Calculated properties

Compound	Symmetry	Functional	Remark	Result	experimental value
2H-tungsten diselenide	-	r2SCAN+rVV10, harmonic	-	min ω_opt(Γ) (r2SCAN, < 0 if imaginary) 22 cm-1; ω_max(Γ) (r2SCAN, no LO-TO splitting) 310 cm-1; minimum r2SCAN phonon frequency at cell-doubling zone-boundary points (negative if imaginary) 15 cm-1; largest imaginary phonon frequency (r2SCAN, given as negative, 0 if none) 0 cm-1; highest lattice vibrational frequency from the r2SCAN meta-GGA 310 cm-1; centre of gravity of the r²SCAN vibrational density of states 190 cm-1	highest zone-centre phonon 310 cm⁻¹ (resonant Raman scattering)
tin tantalum oxide (SnTa2O6)	No. 162	HSE06 hybrid DFT	-	calculated energy gap 3.08 eV	-
cesium lutetium tin oxide (CsLuSn2O6)	No. 63	HSE06 hybrid DFT	-	calculated energy gap 4.36 eV	-
thallium bismuth sulfide (TlBiS2)	No. 160	optB86b-vdW	-	calculated min. direct gap 0.57 eV	TlBiS2 (R-3m): band gap 0.4 eV
barium actinium platinum antimonide (BaAcPt2Sb2)	No. 164	DFT (PBEsol)	-	total magnetic moment per atom 0.00 Bohr magnetons per atom	-
lithium scandium hydride (LiScH)	No. 129	r2SCAN meta-GGA	-	total magnetic moment per atom 0.00 Bohr magnetons per atom	-
lead cobalt tantalum oxide (Pb2CoTaO6)	No. 225	r2SCAN+U	-	total magnetic moment per atom 0.00 Bohr magnetons per atom	-
molybdenum rhenium boride (MoReB2)	No. 109	r2SCAN meta-GGA	-	total magnetic moment per atom 0.00 Bohr magnetons per atom	-
Li3CuS2	Ibam	HSE06 hybrid DFT	-	calculated min. direct gap 3.07 eV	-
antifluorite diberyllium boride	-	r2SCAN, from the optical spectrum	-	free-carrier plasma energy 9.21 eV	-
Na2PdTeSe	No. 36	r2SCAN, of the electrons alone, at long wavelengths	-	real part of the refractive index 2.876	-
ThGeS	No. 129	r2SCAN meta-GGA	-	mass density 8.24 g/cm^3; ΔE vs. competing phases 14 meV per atom; cohesive energy per atom 5.83 eV/atom; N(EF) 0.25 per eV per atom	density 8.46 g/cm³ (tetragonal, powder, X-ray density)
Sr3Ge2O3Te3	No. 160	HSE06 hybrid DFT	-	calculated min. direct gap 1.81 eV	-
thorium aluminum carbide (Th3AlC)	No. 221	r2SCAN meta-GGA	-	energy width of the hyperbolic regime 0.00 eV; CIE 1976 a,b chroma 4; L* value 82; CIELAB red–green component 3; yellowness (b*) 3; plasma energy (minimum over polarisation directions) 4.18 eV	-
Na2TeI2Cl4	C2/m	r2SCAN+rVV10	-	volume 29.3 Å³/atom	-
strontium magnesium zinc phosphide (SrMgZnP2)	No. 156	r2SCAN+rVV10	-	total magnetic moment per atom 0.00 Bohr magnetons per atom	-
Ca3H4(CN2)	R-3m	r2SCAN meta-GGA	-	electronic contribution to the dielectric constant from r2SCAN 3.45	-
calcium tungsten oxide (Ca2WO5)	No. 15	r2SCAN meta-GGA	without LO-TO splitting	highest phonon wavenumber at q = 0 (without LO–TO splitting) 878 cm-1	-
Mg3B2C4N4	C2/m	r2SCAN+rVV10	-	ΔEf -0.09 eV/atom	-
Sr-Pb-Bi compound SrPb2Bi2	No. 166	r2SCAN with spin-orbit coupling	-	E_inv (r2SCAN, negative for inverted bands) -0.85 eV	-
PdAu2Zn	P4/mmm	DFT (PBEsol)	-	phonon-limited resistivity along the most conductive direction at 300 K 6.99 uOhm cm; resistivity anisotropy ρ_max/ρ_min 1.97; ρph(77 K) from Ziman's resistivity formula 1.73 uOhm cm; phonon-limited temperature coefficient of resistivity α (300 K) 0.34 % per K; Drude transport lifetime τtr at T = 300 K 27.6 fs; PBEsol plasma energy 4.60 eV	-
magnesium indium selenide (MgIn2Se4)	No. 11	r2SCAN meta-GGA	-	volume 28.2 Å³/atom	-
potassium tetrabromozincate (K2ZnBr4)	No. 4	r2SCAN, of the electrons alone, at long wavelengths	-	birefringence Δn 0.009; real part of the refractive index 1.675	-
thallium barium vanadium oxide (Tl4BaV2O8)	No. 166	r2SCAN+rVV10	-	total magnetic moment per atom 0.00 Bohr magnetons per atom	-